Calculated properties

compound, symmetry, system, theory, volume per atom [A^3/atom], lab value
Ta2O5, I4/mmm, -, MACE-MPA-0 (machine-learned potential), 19.0, Ta2O5 (Pmmm): volume 12.73 Å³/atom (diffraction)
ilmenite SnZnO₃, -, uniaxial [0001] strain of -0.5%, DFT-r2SCAN, 11.4, -
Ta4HfW5, P4/mmm, -, DFT-PBEsol, 16.8, -
Ir2Ni2GeSi, P4mm, -, DFT-r2SCAN, 12.7, -
ZnSnPbSe₃, I4mm, -, DFT-r2SCAN, 26.3, -
AlPd₃, Cmmm, -, PET-OMat-S (machine-learned potential), 14.9, -
WN, P63mc, -, SG4, 11.6, WN (P-6m2): volume 10.23 Å³/atom (diffraction)
Al₂In₃B₂N₇, I4mm, -, DFT-PBEsol, 10.2, -
Al₅B₂P₂As₅, R3m, biaxially strained by +2% in the (0001) plane, DFT-PBEsol, 20.1, -
InCrO₄, P3̄m1, -, DFT-PBEsol, 16.1, -
KPH, P1, uniaxial [100] strain of -1.5%, DFT-PBEsol, 23.7, -
BiScO₃, Cc, -, DFT-PBEsol, 13.5, BiScO3 (C2): volume 13.73 Å³/atom (diffraction)
Ga₂In₂N₃As, P3m1, uniaxial [0001] strain of -0.8%, PET-OMAD-S (machine-learned potential), 16.0, -
RuCrTi₂, Fm3̄m, -, DFT-r2SCAN, 14.6, -
NiCu, Pm-3m, -, DFT-r2SCAN, 10.9, -
D019 Ti3Sn, P63/mmc, +1.5% uniaxial strain along [0001], PET-MAD-S 1.6 (machine-learned potential), 18.1, -